Calculated properties

## AlH2SICl2 [P2_1]
HSE06 hybrid DFT results
theoretical band gap: 5.4 eV

## SnIr2LiSi2 [P6_3/mmc]
r2SCAN meta-GGA results
theoretical band gap: 0.0 eV

## perovskite-type rubidium niobate [Amm2]
DD-r²SCANH with spin-orbit coupling results
theoretical band gap: 4.5 eV

## osmium monosilicide [F-43m]
HSE06+D3 results
theoretical band gap: 0.2 eV
lab value: OsSi (cubic FeSi type, P213): band gap = 0.34 eV (300 K)

## zinc orthovanadate [R-3m]
r2SCAN meta-GGA results
theoretical band gap: 3.1 eV
lab value: Zn3V2O8 (Cmce): band gap = 2.96 eV (powder, UV-vis absorption edge with integrating sphere)

## Mg2GeS4 [Imma]
G0W0 with spin-orbit coupling results
theoretical band gap: 1.7 eV

## RuPoSe [Pca2_1]
HSE06 hybrid DFT results
theoretical band gap: 0.7 eV

## Hf2Te3 [P6_3/mmc]
rev-vdW-DF2 results
theoretical band gap: 0.0 eV

## titanium tetrafluoride [I4/mmm]
optB86b-vdW results
theoretical band gap: 3.0 eV

## mercury selenide [Pnma]
HSE06+D3 results
theoretical band gap: 1.5 eV
lab value: HgSe (F-43m): band gap = 0.0 eV (zero-gap material)

## TlBiC2O6 [P2_1]
rev-vdW-DF2 results
theoretical band gap: 3.7 eV

## AuAcO2 [R-3m]
r²SCANh results
theoretical band gap: 3.4 eV

## LaGaSb2 [C2221]
HSE06+D3 results
theoretical band gap: 0.0 eV

## SnGaAgSiP4 [Pc]
HSE06 hybrid DFT results
theoretical band gap: 1.5 eV

## pyrite-type NiS2 [Pa-3]
r2SCAN meta-GGA results
theoretical band gap: 0.6 eV
lab value: band gap = 0.3 eV (cubic pyrite, 300 K, optical studies)

## Ba3Li2Te2F4 [I4/mmm]
HSEsol results
theoretical band gap: 3.4 eV

## Be2CuBS4 [Pmc2_1]
HSE06 hybrid DFT results
theoretical band gap: 3.7 eV

## SnAl2GaKP4 [P6_3mc]
r²SCAN+rVV10 results
theoretical band gap: 0.9 eV

## Zr2Sn [P63/mmc]
DFT (PBEsol) results
theoretical band gap: 0.0 eV

## silica [I-4]
r2SCAN meta-GGA results
theoretical band gap: 6.6 eV
lab value: SiO2 (phase not stated): band gap = 9.0 eV (300 K)

## CuS [F-43m]
r2SCAN meta-GGA results
theoretical band gap: 0.0 eV

## Rb3Er2Cl9 [P-3m1]
HSE06 hybrid DFT results
remark: 4f levels left out
theoretical band gap: 6.0 eV

## AuBS2 [I-42d]
r2SCAN meta-GGA results
theoretical band gap: 1.8 eV

## delafossite CoCuO2 [R-3m], no spin
r²SCAN+U results
theoretical band gap: 1.3 eV

## CaCdSnP2 [R-3m]
r2SCAN meta-GGA results
theoretical band gap: 0.3 eV

## VTi5Ge12 [F222]
r2SCAN meta-GGA results
theoretical band gap: 0.0 eV

## HoNaSe2 [R-3m]
HSE06 hybrid DFT results
remark: 4f levels left out
theoretical band gap: 2.6 eV

## Al2MgSiO6 [R3]
HSE06 hybrid DFT results
theoretical band gap: 7.8 eV

## PtMgSrO4 [Pnma]
HSE06 hybrid DFT results
theoretical band gap: 3.1 eV

## SnPbTe2 [R3m]
HSE06 hybrid DFT results
theoretical band gap: 0.8 eV

## VNbO4 [C2/m]
r²SCAN+U results
theoretical band gap: 1.5 eV

## HoLiSe2 [R-3m], start: r²SCAN
GW (G0W0 from r²SCAN) results
remark: 4f levels left out
theoretical band gap: 3.0 eV